At the HSE level, CdTiTeO6 [P312] shows a calculated minimum direct band gap of 4.37 eV, a calculated energy gap including spin-orbit interaction of 3.88 eV, a crystallographic density Dx of 5.73 g/cc and a ΔE vs. competing phases of -11 meV per atom.
According to r²SCAN, cubic TiSb [P213] has an enthalpy of formation of -0.53 eV atom⁻¹. In experiments on TiSb (P63/mmc), the formation enthalpy is -127 kJ/mol (give or take 0.025, at 298 K, by direct synthesis calorimetry).
According to derived from HSE06, and from the study of doping limits (r2SCAN+rVV10, against HSE06's band edges), Mg2Cd3Se5 [I-4m2] has a width of the Fermi-level window between the doping limits of 2.72 eV.
According to r²SCAN, Sr5Al9 [R-3m] has a crystallographic density Dx of 3.21 g/cc, a ΔE vs. competing phases of -1 meV per atom, a cohesive energy of 3.25 eV atom⁻¹ and a total DOS at the Fermi energy of 0.42 per eV per atom.
At the r²SCAN level, MnFeSi2 [P21] shows a maximum local moment m_max of 1.99 μB, a magnetic polarization J of 0.81 T, a magnitude of the spin polarisation of the Fermi-level density of states of 67 % and an energy of the lowest non-ferromagnetic order relative to the ferromagnetic state of 21 meV per magnetic atom.
According to r²SCAN, GaAlP2 [P-4m2] has an E_form of the lowest-energy stoichiometric antisite pair of -0.01 eV.
According to HSE, MoO3-II has a calculated minimum direct band gap of 4.23 eV and a calculated energy gap including spin-orbit interaction of 3.29 eV. In the lab, MoO3 (orthorhombic alpha-MoO3, Pnma) shows a smallest direct gap of 3.2 eV (nanostructure, diffuse reflectance spectroscopy) and a band gap of 3.2 eV.
At the r2SCAN+rVV10 level, Li2InAlS4 [I-4] shows a total magnetic moment per atom of 0.00 μ_B/atom.
According to r²SCAN, orthorhombic Ni2CoTi [Amm2] has a crystallographic density Dx of 8.13 g/cc, a ΔE vs. competing phases of 33 meV per atom, a cohesive energy of 5.02 eV atom⁻¹ and a total DOS at the Fermi energy of 0.40 per eV per atom.
According to r²SCAN, CaAuGe [Pnma] has an enthalpy of formation of -0.79 eV atom⁻¹.
According to DD-r2SCANH with spin-orbit coupling, triclinic NaKSe2O7 [P-1] has an excess of the smallest direct bandgap over the fundamental bandgap at the DD-r2SCANH level of 0.02 eV.
According to r²SCAN, the (110) surface of Ir32PtIn15B32 [C2/m] has an E_surf of 1.40 J m-2.
According to r²SCAN, triclinic Sn16Cd8Be8AsP31 (1-10) [P1] has an E_surf of 0.83 J m-2.
According to r²SCAN, orthorhombic Sn2Rh2Sc [Pmmn] has a root-mean-square Fermi speed ⟨v_F²⟩^(1/2) of 5.95 10⁵ m/s, an unscreened plasma frequency along a of 4.05 eV, a plasma frequency along the b axis of 4.50 eV and a plasma frequency for light polarized along c of 2.59 eV.
According to r²SCAN, monoclinic Ti3ZrN [Cm] has a volume per atom of 15.7 Å³/atom.
At the HSE level, rhombohedral Cr3Mg2LuS8 [R-3m] shows a calculated E_gap of 2.56 eV.